Calculated properties

Within r2SCAN meta-GGA, Hf3Be2B4 in C2/m is found to have a volume of 10.7 Å³ per atom.
K3Nb2S11 in C2/c was studied in r²SCAN+rVV10, where its volume equals 25.9 Å³ per atom. When K3Nb2S11 (C2/c) is measured, the volume is 26.06 Å³/atom (diffraction).
Within r2SCAN meta-GGA, FeCo2 in P-3m1 is found to have a volume of 11.2 Å³ per atom.
Within r2SCAN meta-GGA, Y3MnCo8 in R-3m is found to have a volume of 14.9 Å³ per atom.
CaHfSi2O7 in C2 was studied in HSE06 hybrid DFT, where its volume equals 12.3 Å³ per atom.
Sc5Hf5Si6 in Amm2 was studied in r²SCAN+rVV10, where its volume equals 18.5 Å³ per atom.
Within r2SCAN meta-GGA, BaSrMgWO6 in F-43m is found to have a volume of 12.9 Å³ per atom.
Within r2SCAN meta-GGA, Ti2ZnN in R-3m is found to have a volume of 12.9 Å³ per atom.
Ba3MgTa2O9 in P63/mmc was studied in HSE06 hybrid DFT, where its volume equals 14.3 Å³ per atom. Experiment gives Ba3MgTa2O9 (P-3m1) a volume of 13.65 Å³/atom (diffraction).
Ta11NiSi24 in C2 was studied in r2SCAN meta-GGA, where its volume equals 14.2 Å³ per atom.
Within r2SCAN meta-GGA, Ra5ScO6 in C2/m is found to have a volume of 20.5 Å³ per atom.
Within r²SCAN+rVV10, ZnGaPS in R3m is found to have a volume of 19.8 Å³ per atom.
LiSc(SeO4)2 in I-4 was studied in r2SCAN meta-GGA, where its volume equals 10.6 Å³ per atom.
Within r²SCAN+rVV10, AgGa5O8 in F-43m is found to have a volume of 10.8 Å³ per atom.
Within r2SCAN meta-GGA, Ga7Ta8ReF48 in P1 is found to have a volume of 16.0 Å³ per atom.
SmIrIn2 in Cmcm was studied in r2SCAN meta-GGA, where its volume equals 22.3 Å³ per atom.
Rb2PdF5 in P4/mmm was studied in r²SCAN+rVV10, where its volume equals 18.6 Å³ per atom.
Within r2SCAN meta-GGA, Er2Ir2In in Immm is found to have a volume of 20.9 Å³ per atom.
Ca2Rh12Sn7 in P-6 was studied in r2SCAN meta-GGA, where its volume equals 18.2 Å³ per atom.
Within r2SCAN meta-GGA, Hf3C2 in Fddd is found to have a volume of 14.9 Å³ per atom.
Within r²SCAN+U, Ca5Co3Si4O16 in P-1 is found to have a volume of 12.6 Å³ per atom.
Li2HgSBr2 in Cmc21 was studied in HSE06+D3, where its volume equals 24.0 Å³ per atom.
hashemite (BaCrO4) was studied in r²SCAN+rVV10, where its volume equals 15.1 Å³ per atom. Measurements on it find a volume of 15.38 Å³/atom (diffraction).
Within r2SCAN meta-GGA, ordered Cd0.5Zn0.5Se in P-4m2 is found to have a volume of 25.6 Å³ per atom.
Within r2SCAN meta-GGA, SmMg2Si2 in P4/mmm is found to have a volume of 20.6 Å³ per atom.
CuSc17Ir6O36 in P1 was studied in r2SCAN meta-GGA, where its volume equals 11.7 Å³ per atom.
Within r2SCAN meta-GGA, NdTaO4 in P2/c is found to have a volume of 13.2 Å³ per atom. Measurements on NdTaO4 (C2/c) find a volume of 13.12 Å³/atom (diffraction).
Within r2SCAN meta-GGA, NbNiGe in Pnma is found to have a volume of 14.1 Å³ per atom.
BiInSe in Pnma was studied in r²SCAN+rVV10, where its volume equals 30.6 Å³ per atom.
Within r2SCAN meta-GGA, Mg3BiSb in P3m1 is found to have a volume of 26.9 Å³ per atom.
RbPbCl3 in Pnma was studied in r²SCAN+rVV10, where its volume equals 30.1 Å³ per atom.
Within HSEsol, CaLaAlO4 in I4mm is found to have a volume of 11.8 Å³ per atom.